Ga$_{2}$AlBAs$_{4}$ in R3m / PET-OMat-S (machine-learned potential) / bulk modulus B 69 GPa
Mg$_{2}$TiGeO$_{6}$ in R3 / rigid-ion Morse (force field) / bulk modulus B 175 GPa
YNbO4 in P21/c / SevenNet-l3i5 (machine-learned potential) / bulk modulus B 166 GPa
body-centered cubic tantalum metal / PBEsol / bulk modulus B 211 GPa [experimental value: bulk modulus 200 GPa]
ordered Sn$_{0.5}$Si$_{0.5}$O$_{2}$ in F$\bar{4}$3m / SevenNet-0 (machine-learned potential) / bulk modulus B 102 GPa
Pt2CoRuSi4 in Pm / PET-OMat-S (machine-learned potential) / bulk modulus B 187 GPa
SnSi4C5 in P3m1 / PET-OMat-S (machine-learned potential) / bulk modulus B 179 GPa
γ-nickel / LDA / bulk modulus B 252 GPa [experimental value: bulk modulus 183 GPa (isothermal)]
In$_{3}$GaAlN$_{5}$ in Cm / SevenNet-l3i5 (machine-learned potential) / bulk modulus B 145 GPa
HgZn$_{4}$S$_{4}$Se in R3m / MACE-MPA-0 (machine-learned potential) / bulk modulus B 61 GPa
MnCoPd$_{3}$Fe$_{3}$ in Pmm2 / SevenNet-l3i5 (machine-learned potential) / bulk modulus B 166 GPa
rock salt zirconium mononitride in Fm$\bar{3}$m / PBEsol / bulk modulus B 270 GPa [experimental value: bulk modulus 249 GPa (cubic rocksalt)]
B$_{2}$NP in P3m1 / LDA / bulk modulus B 229 GPa
ordered SnBr$_{0.5}$I$_{1.5}$ in P3m1 / SevenNet-l3i5+D3(BJ) (machine-learned potential) / bulk modulus B 13 GPa
VMoC$_{2}$ in P4/mmm, cell parameters taken from VNbC$_{2}$ / PET-MAD-S 1.6 (machine-learned potential) / bulk modulus B 229 GPa
magnesium germanium nitride in P3m1 / PBE / bulk modulus B 128 GPa